Simulation summary

According to PBEsol, the (11-20) face of As2 In5 P3 (R3m) (6.3 Å thick) has a calculated energy band gap of 0.5 eV. Measurements on As2 In5 P3 (alloy, F-43m) find a band gap of 0.93 eV (film, 4 K, photoluminescence).

According to PBEsol, the (100) face of As5 Ga3 In2 (C2) (9.2 Å thick) has a conduction band minimum below the vacuum level of 4.0 eV.

According to HSE06@PBE, a nanosheet of Br1 Ge2 N1 (Pmn2_1) (2-layer slab) has a calculated smallest direct gap of 1.616 eV.

According to PBEsol, the (010) face of B2 Co1 Fe1 (Pmc2_1) (7.8 Å thick) has a magnetic moment of 0.5 μ_B/atom.